Calculated properties

| Crystal | Space group | System | experiment | Functional | Remark | Result |
|---|---|---|---|---|---|---|
| BiAu3Na2RbP | R3m, rhombohedral | - | - | AM05 | doubtful: it includes the strain energy of another functional's geometry | formation energy -0.33 eV per atom |
| NpAsS | P4/nmm, tetragonal | (001)-plane biaxial strain: +1.5% | - | r2SCAN+SOC | - | theoretical band gap 0.00 eV |
| RbCsO2 | C2, monoclinic | C2 ordered phase, 62% dissimilar pairs | - | HSE06 | - | density 4.230 g/cm³; mean distance to the nearest neighbour 2.182 Å; lattice constant a 15.64 Å; lattice constant b 7.568 Å; lattice constant c 7.356 Å; β of the conventional cell 115.4 ° |
| NbHfSrNaO6 | F-43m, cubic | - | - | WC | - | formation energy -3.17 eV per atom |
| Cd2Mg2Sr | I4/mmm, tetragonal | - | - | HSE06 | without LO-TO splitting | highest zone-center phonon frequency 215 cm⁻¹ |
| Pd5NiSi3 | I-4m2, tetragonal | uniaxially strained by -1.5% along [100] | - | HSE06 | - | theoretical band gap 0.00 eV |
| BaBi2Nb2O9 | I4/mmm | - | band gap = 3.3 eV (powder, UV-visible absorption edge) | r2SCAN+D3(BJ) | - | theoretical band gap 1.91 eV |
| C10H8N2 | P21/c | at 1.5 GPa | - | HSE06+D3 | - | mean electron effective mass 4.27 electron masses |